Computed values

hybrid DFT (HSE06) gives the Ga1 Ni4 Ta1(010) surface (No. 12) (15.5 Å film) a density of states within about 0.2 eV of the Fermi level of 0.411 states/eV per atom.
DFT (r2SCAN) predicts that tungsten at the niobium position (next to 2 As and 4 P) in As2 Nb3 P2 Ta1 (No. 1) (1 in 9) has a lattice constant a of 3.377 Å, a lattice constant b of 6.230 Å, a lattice constant c of 6.805 Å, a mean distance from the doped site to its 6 nearest neighbours of 2.544 Å and a change in volume per atom of -0.959 %.
r2SCAN+SOC gives gold at the platinum position (9-fold site) in B1 La1 Pt3 (No. 99) (16.7% Au) a density of states within about 0.4 eV of the Fermi level of 0.384 states/eV per atom.
HSEsol predicts that a 2D sheet of calcium iodide (No. 166) (1 layer) has an electron affinity of 2.48 eV.
DFT (PBEsol) predicts that Au7Ag5 (C2/m) has a density of states within about 0.4 eV of the Fermi level of 0.271 states/eV per atom.
hybrid DFT (HSE06) predicts that Al1 Au1 Hf1 Ni1 (No. 164) has a density of states within about 0.4 eV of the Fermi level of 0.327 states/eV per atom.
DFT (r2SCAN) gives BiSeI (Pnma) a lattice constant a of 8.962 Å, a lattice constant b of 4.259 Å and a lattice constant c of 11.01 Å. Measurements on it find a = 8.697, b = 4.221, c = 10.574 Å (293 K, diffraction, on the paper's own axes).
DFT (PBEsol) predicts that a neutral silver-on-germanium antisite defect in Ag2 Ge1 Pb1 S4 (No. 40) (32-atom cell) has a computed widest gap near the Fermi level of 0.896 eV and a computed gap between filled and empty levels of 0.000 eV. Measurements on undoped Ag2 Ge1 Pb1 S4 (Ama2) find a band gap of 1.82 eV (absorption onset).
DFT (r2SCAN) predicts that magnesium at the gallium position (site 3 of 4) in As1 Ga4 In1 P4 (No. 44) (1 in 12) has a substitution energy of 0.59 eV.
vdW-DF3-opt2 predicts that the Al1 Ga4 N3 P2(100) surface (No. 5) (15.4 Å film) has a computed smallest direct gap of 0.582 eV.
DFT (PBEsol) gives palladium at the platinum position (site 1 of 4) in Cu1 Pt2 (No. 156) (1 in 24) a density of states within about 0.4 eV of the Fermi level of 0.834 states/eV per atom.
r2SCAN-L predicts that Ba1 Nb7 O9 (No. 123) has a density of states within about 0.4 eV of the Fermi level of 0.276 states/eV per atom.
PBEsol+DMFT predicts that a 2D sheet of Se1 V2 (No. 129) (1 layer) has a largest lasting moment of a d shell in the paramagnet of 0.302 μB, a largest instantaneous moment of a d shell of 1.909 μB and a mass enhancement of the quasiparticles of 1.308.
DFT (r2SCAN) predicts that Al1 Cr2 (No. 164) has a lattice constant a of 4.073 Å, a lattice constant c of 2.538 Å, a density of 5.963 g/cm³, a mean distance to the nearest neighbour of 2.460 Å and a shortest distance between two atoms of 2.420 Å. In the lab, Al1 Cr2 (I4/mmm) shows a density of 5.633 g/cm³ (X-ray).
PET-OMat-S (machine-learned potential) predicts that Al1 Ni1 Zr1 (No. 189) has an energy of formation of -0.65 eV per atom.
PET-OMAD-S (machine-learned potential) gives gallium at the magnesium position in Hg2 Mg1 Te3 (No. 44) (1 in 5) a substitution energy of 1.06 eV.
MACE-MPA-0 (machine-learned potential) predicts that Nb2 Ta1 W13 (No. 38) has a bulk modulus of 340 GPa.
vdW-DF3-opt2 gives the (001) surface of Cs2CaF4 (I4/mmm) (14.7 Å film) a surface energy of 0.23 J/m².
DFT (PBEsol) gives the Au5 Ti3(110) surface (No. 123) (12.0 Å film) a surface energy of 1.46 J/m².
DFT (r2SCAN) gives the Be1 Ca2 N2(100) surface (No. 139) (3.5 Å film) a computed band gap of 0.48 eV.
DFT (PBEsol) gives a (11-20)-oriented slab of As1 I1 Sr2 (about 9 Å thick (on the ordered crystal's own axes), with P for the outermost As) a computed smallest direct gap of 1.233 eV.
DFT (r2SCAN) predicts that the N3 W1 Y1(001) surface (No. 63) (12.0 Å film) has a surface energy of 1.25 J/m².
hybrid DFT (HSE06) gives As2 In1 Rb1 Zn1 (No. 12) a computed band gap of 1.01 eV.
DFT (r2SCAN) predicts that Ir1 Rh1 V6 (No. 200) has a density of states within about 0.4 eV of the Fermi level of 0.788 states/eV per atom and an energy of mixing from V3Ir and V3Rh in the Pm-3n structure of 0.736 meV/atom.